DFT results

Crystal, Symmetry, Case, Functional, Remark, Calculated band gap [eV], expt.
La2TaSbO8, Cm, -, GGA-PBEsol, -, 3.15, -
CsCl-type MgSc(110) surface, -, 15.1 Å thin film, r2SCAN+rVV10, -, 0.00, -
α-aluminium hydride(11-20) surface, -, 6.7 Å thin film, HSE06@PBE, -, 3.34, "bulk AlH3 (R-3c): optical gap 3.72 eV (powder, UV-vis diffuse reflectance absorption edge)"
ordered YSc0.5In0.5N2(010) surface, C2/m, 5.0 Å thin film, HSE03, "doubtful: the step to a band edge, which was taken from another method's bands, may not hold here", 0.57, -
W2MoSi6(001) surface, C2/m, 13.4 Å thin film, r²SCAN, -, 0.00, -
ordered Zr0.5Ti0.5Te0.5Se1.5, -, atomically thin sheet, GGA-PBE, -, 0.00, -
ordered Ge0.75Si0.25(11-20) surface, P3m1, 9.9 Å layer with hydrogen surface passivation, HSE, -, 1.80, -
aluminum orthotantalate (AlTaO4), C2/m, "(100) surface plane, 5.8 Å thin film", GGA-PBEsol, -, 4.36, -